Crystal & Symmetry & Case & measured & Theory & Remark & Result \\
\hline
VRh3 & Pm-3m & +2.4% uniaxial strain along [001] & unstrained VRh3 (Pm-3m): volume = 13.55 Å³/atom (diffraction) & HISS & - & average volume per atom 13.2 Å³ per atom \\
K$_2$SeO$_3$ & No. 164 & - & - & r2SCAN+D3(BJ) & - & ⟨ε$_∞$⟩ 2.533; zero-frequency electronic refractive index (directional average) 1.592; Δn (n$_e$ − n$_o$) -0.055 \\
CaRuO4 & I41/a & -0.5% biaxial strain in the (001) plane & - & DFT-PBEsol & - & lowest optical phonon frequency at Γ (imaginary shown as negative) 31.47 1/cm \\
Ga$_2$GeTe & No. 122 & +3% biaxial strain in the (001) plane, other dimensions held & - & PET-OMat-S (machine-learned potential) & - & energy relative to the unstrained structure 13.80 meV per atom; avg. in-plane stress (+ = tension) 2.490 GPa \\
MgCdZnO3 & P3m1 & -0.75% uniaxial strain along [1-100] & - & DD-r2SCANH & - & theoretical E$_g$^dir 2.288 eV \\
Na$_2$PbHgCl$_6$ & No. 146 & - & - & HSE06+BSE & - & binding energy E$_b$ of the lowest-energy direct exciton 0.892 eV; lowest bright exciton energy 2.841 eV; refractive index n at 589 nm with electron-hole interaction 2.215 \\
Ba3SrTaNbO9 & P3m1 & - & - & SevenNet-0 (machine-learned potential) & - & E$_f$ -2.96 eV atom⁻¹ \\
MgYPd$_4$ & No. 216 & - & - & DFT-PBEsol & - & ν$_{VRH}$ 0.326; longitudinal sound speed in the polycrystalline material 4.927 km s⁻¹; transverse sound velocity v$_t$ of the polycrystalline aggregate 2.501 km s⁻¹; θ$_D$ from the mean sound velocity 322.4 K \\
rhombohedral bismuth iron oxide & No. 161 & -3% biaxial strain in the (0001) plane & - & LDA+U & - & theoretical E$_g$^dir 2.143 eV \\
LiPN$_2$ & No. 122 & - & - & DFT-HSE06 & - & theoretical E$_g$^dir 6.001 eV \\
CdHgZnSe3 & Imm2 & - & - & DFT-r2SCAN & - & lowest optical phonon frequency at Γ (imaginary shown as negative) 23.92 1/cm \\
TeO2 & Ima2 & - & TeO2 (P41212): volume = 14.66 Å³/atom (diffraction) & N12 & - & average volume per atom 16.8 Å³ per atom \\
open-framework elemental silicon (Si24) & - & +2.25% shear strain between [010] and [001] & unstrained Si (diamond, Fd-3m): highest zone-centre phonon = 520.2 cm⁻¹ (single crystal, 298 K, Raman scattering) & DFT-r2SCAN & without LO-TO splitting & highest Γ-point phonon frequency 535 1/cm \\
Cd$_2$HgZnSe$_3$S & No. 25 & - & - & DFT-HSE06 & - & average volume per atom 26.6 Å³ per atom \\
RuPt3 & Pm-3m & - & - & DFT-PBEsol & - & theoretical band-gap energy 0.00 eV \\
ScInAl$_2$N$_4$ & No. 12 & - & - & DFT-HSE06 & - & average volume per atom 10.0 Å³ per atom \\
Co$_2$Ir$_2$Sb$_4$TeSe$_3$ & No. 1 & - & - & revPBE0 & doubtful: it includes the strain energy of another functional's geometry & enthalpy of mixing ΔH$_{mix}$ from the R3 end members Ir$_4$Sb$_4$TeSe$_3$ and Co$_4$Sb$_4$TeSe$_3$ 2.748 meV per atom \\
CaHfIr & P4/nmm & - & - & PET-OMat-S (machine-learned potential) & - & E$_f$ -0.65 eV atom⁻¹ \\
SrPt$_3$P & No. 107 & - & - & DFT-r2SCAN & - & phonon contribution to the basal-plane electrical resistivity at 300 K 115.8 uOhm cm; phonon-limited resistivity along the c axis at 300 K 73.02 uOhm cm; λ 1.104; electron mean free path at 300 K 1.577 nm \\
copper selenophosphate (Cu$_3$PSe$_4$) & No. 215 & -1% biaxial strain in the (001) plane & unstrained Cu3PSe4 (Pmn21): volume = 20.45 Å³/atom (diffraction) & SevenNet-l3i5 (machine-learned potential) & - & average volume per atom 20.9 Å³ per atom \\
ZnGaSbTe & No. 160 & - & - & PET-MAD-S 1.6 (machine-learned potential) & - & average volume per atom 28.9 Å³ per atom \\
Cs$_3$Au$_2$I & No. 71 & - & - & MACE-MPA-0+D3(BJ) (machine-learned potential) & - & arithmetic mean of the Voigt and Reuss shear moduli 4.43 GPa; Young's modulus (Voigt–Reuss–Hill average) 11.59 GPa; ν$_{VRH}$ 0.308; longitudinal sound speed in the polycrystalline material 1.752 km s⁻¹; transverse sound velocity v$_t$ of the polycrystalline aggregate 0.923 km s⁻¹; θ$_D$ from the mean sound velocity 84.00 K \\
NaCl-type strontium monosulfide & - & - & band gap = 4.1 eV & DFT-HSE06 & - & theoretical band-gap energy 3.47 eV \\
V$_2$NiSi & No. 123 & - & - & DFT-PBEsol & - & theoretical band-gap energy 0.00 eV \\
InB$_3$As$_4$ & No. 115 & - & - & DFT-r2SCAN & - & theoretical band-gap energy 0.27 eV \\
Mg$_2$Pb$_2$SnS$_5$ & No. 160 & - & - & DFT-PBEsol & - & theoretical band-gap energy 0.22 eV \\
corundum-type divanadium trioxide & - & +1.6% uniaxial strain along [0001] & unstrained V2O3 (R-3c): volume = 9.86 Å³/atom (diffraction) & DFT-r2SCAN & - & average volume per atom 10.0 Å³ per atom \\
Cs$_6$B$_2$S$_5$O & No. 6 & - & - & DFT-r2SCAN & - & CBM effective mass 0.69 m_0 \\
Sc4Al3GaO12 & P-1 & - & - & B3LYP & - & theoretical E$_g$^dir 6.870 eV \\
beta-SrCN2 & R-3m & +3.6% shear strain between [11-20] and [0001] & - & MN12-SX & - & theoretical E$_g$^dir 4.435 eV \\
Li$_2$Ni$_4$As$_3$P & No. 38 & - & - & DFT-r2SCAN & - & E$_f$ -0.46 eV atom⁻¹ \\
HgZn$_2$Te$_3$ & No. 156 & - & - & DFT-r2SCAN & - & m$_h$* (harmonic average over directions) 0.156 m_0 \\